DFT results

TlGeCl3 in Pc | HSE06 | theoretical E_g^dir 3.83 eV
chalcopyrite zinc germanium diarsenide | HSE06 | theoretical E_g^dir 1.12 eV | bandgap calculated with spin–orbit coupling (SOC) 1.03 eV; vs expt.: band gap 1.15 eV (chalcopyrite, 300 K), band gap 1.15 eV
AlSiCN in Pmc21 | HSE06 | theoretical E_g^dir 3.94 eV
Sr3IrO6 in R-3 | HSE06 | theoretical E_g^dir 2.24 eV
GdK3I6 in C2 | HSE06 | theoretical E_g^dir 4.37 eV | bandgap calculated with spin–orbit coupling (SOC) 3.82 eV
lanthanum orthotantalate in Pna21 | HSEsol | theoretical E_g^dir 4.95 eV | density 7.95 g/cm^3 | energy relative to the most stable decomposition products -52 meV atom⁻¹
Ta8N13 in C2/m | r2SCAN | theoretical E_g^dir 0.76 eV
SnAl2MgN4 in I-4 | r2SCAN | theoretical E_g^dir 2.64 eV